Q: What does r2SCAN meta-GGA give for Ce(AsO₄)F [Pnma]?
A: The non-SOC r2SCAN band gap is 1.85 eV.

Task: estimate the r2SCAN meta-GGA result for CsNa(NO3)2 [C2/c].
Answer: non-SOC r2SCAN band gap 3.88 eV

Task: estimate the r2SCAN meta-GGA result for ordered Cs₀.₃₇₅Rb₀.₅Na₀.₁₂₅Br [R3̄m].
Answer: non-SOC r2SCAN band gap 4.76 eV

Task: estimate the r2SCAN meta-GGA result for TlBCl4 [P-421c].
Answer: non-SOC r2SCAN band gap 5.12 eV

Task: estimate the r2SCAN meta-GGA result for Ba(XeF₂)₅(AsF₆)₂ [Fmmm].
Answer: non-SOC r2SCAN band gap 3.34 eV

Experiment gives Sc2S3 (Fddd) a band gap of 2.53 eV (powder, diffuse reflection spectroscopy).
Q: What does r2SCAN meta-GGA give for Sc₂S₃ [Fddd]?
A: The non-SOC r2SCAN band gap is 1.38 eV.

Task: estimate the r2SCAN meta-GGA result for Na₂CaCeF₈ [I4̄m2].
Answer: non-SOC r2SCAN band gap 2.99 eV

Task: estimate the r2SCAN meta-GGA result for MgZn₂As₂ [P3̄m1].
Answer: non-SOC r2SCAN band gap 0.49 eV